Compound & Symmetry & Case & Theory & Remark & Result & expt. \\
\hline
Rh4Sn5 & Fmmm & neutral Sn-on-Rh antisite (site 3 of 3), 36-atom cell & r2SCAN meta-GGA & - & density of states N(E) averaged over approximately E_F ± 0.4 eV 0.355 states/eV per atom & - \\
Ru4Ni & Immm, No. 71 & (010) face, 7.4 Å film & HSE06 hybrid DFT & - & calculated E_gap 0.00 eV & - \\
HfGe & - & (001)-oriented film, about 10 Å thick & DFT-LDA & - & density of states N(E) averaged over approximately E_F ± 0.2 eV 0.345 states/eV per atom & - \\
CsAuF6 & R-3m & (11-20) surface, 12.1 Å film & HSE06 hybrid DFT & - & specific surface energy 0.07 J/m² & - \\
Pb5SSe2Te2 & Cm, No. 8 & Sn(Pb) defect (next to 2 S, 1 Se and 3 Te), 1 in 15 & HSE06 hybrid DFT & doubtful: the k-mesh, or the interpolation on it, may be too coarse & calculated max. energy gap near E_F 1.115 eV; calculated E_gap (HOMO-LUMO) 1.115 eV & - \\
super-Cmcm InSb & - & Pb(In) defect (site 1 of 2), 1 in 12 & MS0 & doubtful & density of states N(E) averaged over approximately E_F ± 0.4 eV 0.355 states/eV per atom & - \\
La4SnSe3 & I4/mmm, No. 139 & (100) face, 15.4 Å film & r2SCAN meta-GGA & - & specific surface energy 0.56 J/m² & - \\
B2 IrAl & - & W(Ir) defect, 1 in 16 & AM05 & doubtful: a missing or small moment may come from starting with too little spin, or none & density of states N(E) averaged over approximately E_F ± 0.4 eV 0.279 states/eV per atom & - \\
Ta5Pt & C2/m, No. 12 & (100) face, 19.3 Å film & SG4 & doubtful: it includes the strain energy of another functional's geometry & specific surface energy 3.70 J/m² & - \\
Sc5TeSe5 & P-1 & neutral Se vacancy (site 1 of 3), 33-atom cell, from the pure elements & AM05 & doubtful: it includes the strain energy of another functional's geometry & E_f 4.27 eV & - \\
Sr4SbBr5 & C2/m & (010) surface, 9.2 Å film & DFT (PBEsol) & - & ionisation energy 3.84 eV & - \\
Ag2In4AsPTe4 & C222, No. 21 & - & LAK & doubtful: it includes the strain energy of another functional's geometry & mixing energy relative to AgIn2AsTe2 and AgIn2PTe2 in the I-4m2 structure -0.293 meV/atom & - \\
Zr3Pd2Zn7 & C2/m, No. 12 & W(Zr) defect (15-fold site), 1 in 9 & PET-OMAD-S (machine-learned potential) & - & substitution energy E_sub 1.37 eV & - \\
CaIrIn2 & Cmcm, No. 63 & - & PET-MAD-S 1.6 (machine-learned potential) & - & K_0 71 GPa & - \\
K2ScTlI6 & R3, No. 146 & Te(I) defect (site 2 of 2), 1 in 24 & DFT (PBEsol) & - & net spin magnetisation per cell 1 μB; maximum local spin moment 0.386 μB & - \\
MgSc5Ni4 & P4/mmm, No. 123 & (110) face, 6.7 Å film & SevenNet-0 (machine-learned potential) & - & specific surface energy 1.13 J/m² & - \\
Sr3YZn4 & P4/mmm, No. 123 & (110) face, 7.9 Å film & DFT (PBEsol) & - & specific surface energy 0.75 J/m² & - \\
Sc2Al3Ge2 & - & (100) film, about 10 Å thick (on the ordered crystal's own axes), with Mg for the outermost Al & DFT (PBEsol) & - & density of states N(E) averaged over approximately E_F ± 0.2 eV 0.406 states/eV per atom & - \\
In3GaP4 & Pmm2 & neutral P interstitial, 32-atom cell & HSE06 hybrid DFT & doubtful: a missing or small moment may come from starting with too little spin, or none & calculated max. energy gap near E_F 0.620 eV; calculated E_gap (HOMO-LUMO) 0.000 eV & In0.75Ga0.25P (P63mc): band gap 1.6 eV (nanostructure, 10 K, photoluminescence assigned to band-to-band emission) \\
CsLiCdO2 & P-1, No. 2 & (010) face, 11.2 Å film & HSEsol & - & calculated lowest direct bandgap 2.570 eV & - \\
NaLi4NBr2 & R-3m, No. 166 & (11-20) face, 3.8 Å film & DFT (PBEsol) & - & ionisation energy 3.14 eV & - \\
SnSi10C & Pm, No. 6 & neutral Va(Si) defect (site 1 of 10), 48-atom cell, from the pure elements & HSE06 hybrid DFT & doubtful: it includes the strain energy of another functional's geometry & E_f 3.35 eV & - \\
MgY2F8 & C2/m, No. 12 & (110) face, 11.0 Å film & HSE06 hybrid DFT & - & mean nearest-neighbor separation 2.032 Å; slab thickness between the outermost nuclei 10.72 Å; minimum distance between any two atoms 1.887 Å & - \\
MgCd4O5 & I4/m, No. 87 & (001) face, 6.9 Å film & r2SCAN meta-GGA & - & specific surface energy 0.78 J/m² & - \\
Ge2SSe3 & Cm, No. 8 & Te(Se) defect (site 3 of 3), 5.56% Te & r2SCAN+D3(BJ) & - & a-axis length 11.04 Å; b 6.079 Å; c 6.203 Å; mean dopant–neighbour distance over the 2 closest atoms 2.571 Å; relative change in volume per atom 1.238 % & - \\
Cu2GeSSe2 & Cmc21, No. 36 & (100) face, 11.5 Å film & HSEsol+SOC & - & calculated lowest direct bandgap 1.422 eV & - \\
MnAu4Ag & P4/mmm, No. 123 & Mo(Mn) defect, 1 in 4 & r2SCAN meta-GGA & not the ground state & substitution energy E_sub 2.09 eV & - \\
Mg4Pt2GaGe & P-6m2, No. 187 & - & r2SCAN meta-GGA & - & calculated E_gap 0.00 eV & - \\
ZrPtSSe3 & Cm, No. 8 & - & rVV10 & - & formation energy per atom -0.81 eV atom⁻¹ & - \\
A15 Ta3Au & Pm-3n, No. 223 & - & r2SCAN+D3(BJ)-ATM & - & density of states N(E) averaged over approximately E_F ± 0.4 eV 1.075 states/eV per atom & - \\
Sc2CrH6 & Fm-3m & Mn substituting for Cr, 1 in 4 & MS0 & - & substitution energy E_sub -0.55 eV & - \\
In2BP3 & I-4m2, No. 119 & - & PBEsol0 & - & calculated max. energy gap near E_F 1.629 eV; calculated E_gap (HOMO-LUMO) 1.629 eV & - \\